Simulation summary

Compound  Space group  System  Method  Remark  Result  experiment
SnCa₃H₂(110) surface  Cmcm  d_slab = 13.8 Å  r2SCAN  doubtful: it includes the strain energy of another functional's geometry  specific surface energy 0.91 J/m^2  -
orthorhombic SnSe  Pnma  2D form, 1L  LDA  -  electron affinity 3.70 eV  SnSe (orthorhombic (GeS-type, Pnma)): electron affinity 4.03 eV ((100) face, photoemission plus optical absorption)
MoHfAs₄(010) surface  Cm  d_slab = 5.0 Å  r2SCAN  -  work function φ 4.23 eV  -
Au4BrCl3  Imm2  -  PBEsol  -  mean atomic volume 25.4 Å³/atom  -
baddeleyite-type HfO₂  -  Vac_{O}⁰ center (4-fold site), O-rich limit, 24-atom supercell  PBEsol  -  formation enthalpy 6.57 eV  -
TaSiC₂(112̄0) surface  P3m1  d_slab = 4.8 Å  LDA  -  average DOS within approximately ±0.2 eV of the Fermi level 0.314 states/eV per atom  -
BeMgO₂(112̄0) surface  P3m1  d_slab = 4.5 Å  PBEsol  -  specific surface energy 0.94 J/m^2  -
ordered LiTa₀.₅Nb₀.₅O₃  R3̄  -  MACE-MPA-0+D3(BJ) (machine-learned potential)  -  bulk modulus K 147 GPa  -
ordered In₀.₅Ga₀.₅P(100) surface  Pmn2₁  d_slab = 8.0 Å  rSCAN  -  ionisation energy 5.60 eV  -
Bi₂O₂Se  I4/mmm  -  PBEsol  -  unit-cell parameter a 3.877 Å; cell length c 12.15 Å; density ρ 9.618 g/cc; mean nearest-neighbour distance 2.506 Å; minimum distance between any two atoms 2.317 Å  a = 3.88, c = 12.16 Å (tetragonal layered)
Ti₇C₂N₅  C2/m  -  PBEsol  -  minimum distance between any two atoms 2.086 Å  -
ordered Sn₀.₅Si₀.₅O₂  Cmmm  biaxially strained by +0.8% in the (001) plane (tetragonal {001})  PBE0@PBE  -  theoretical widest DOS gap near the Fermi level EF 4.631 eV; theoretical occupied-unoccupied gap 4.631 eV  -
Zr2TaC2N  I4/mmm  -  PET-MAD-S 1.6 (machine-learned potential)  -  formation energy per atom -1.15 eV/atom  -
Zr₂CN  R3̄m  B_{C} center, 1 of 8 replaced  r2SCAN  -  unit-cell parameter a 3.302 Å; cell length c 32.27 Å; mean dopant–neighbour distance over the 6 closest atoms 2.350 Å; relative variation of the volume per atom 0.789 %  -
ferroelectric LiTaO3  R3c  (11-20) surface, 10.3 Å film  PW91  doubtful: it includes the strain energy of another functional's geometry  specific surface energy 1.14 J/m^2  -
HfTaZr2Nb4W4  Pmm2  -  LDA  -  theoretical band gap Eg 0.00 eV  -